| Crystal | Symmetry | Case | lab value | Functional | Result |
|---|---|---|---|---|---|
| TiVMoCo | P4mm | - | - | r2SCAN meta-GGA | lattice parameter a 3.028 Å; c-axis length 5.974 Å |
| NbCo2Al3 | P4/mmm | - | - | DFT-LDA | near-Fermi-level density of states (DOS, window half-width ≈ 0.4 eV) 0.552 states/eV per atom |
| 6R-tantalum disulphide | - | Pd-for-Ta substitution (Pd_Ta) (site 1 of 2), 1/8 substitution | - | rVV10 | near-Fermi-level density of states (DOS, window half-width ≈ 0.4 eV) 0.571 states/eV per atom |
| Co8MnAl3Ga4 | Pm-3m | - | - | DFT (PBEsol) | E_mix (ref. Co2MnGa and Co2AlGa, both Fm-3m) 8.699 meV atom⁻¹; ν_VRH 0.300; vL (polycrystal) 6.311 km/s; transverse elastic wave velocity in the polycrystal 3.370 km/s; elastic Debye temperature θD 499.2 K |
| SrScP | P4/nmm | - | - | PET-OMAD-S (machine-learned potential) | elastic stiffness coefficient c11 77.05 GPa; elastic stiffness coefficient c12 21.90 GPa; elastic stiffness coefficient c13 18.97 GPa; elastic stiffness coefficient c33 54.96 GPa; elastic stiffness coefficient c44 -1.92 GPa |
| delafossite copper(I) gallium oxide | - | - | CuGaO2 (Pna21): optical gap = 1.47 eV (at an unstated temperature, by diffuse reflectance, on a powder) | HISS+SOC | calculated min. direct gap 4.826 eV |
| SiSn(001) | I213 | 14.3-Å-thick slab passivated with hydrogen | - | DFT (PBEsol) | workfunction 4.27 eV |
| VSn2(0001) | P6422 | d_slab = 9.7 Å | - | r2SCAN meta-GGA | net spin moment 0.80 μB/atom |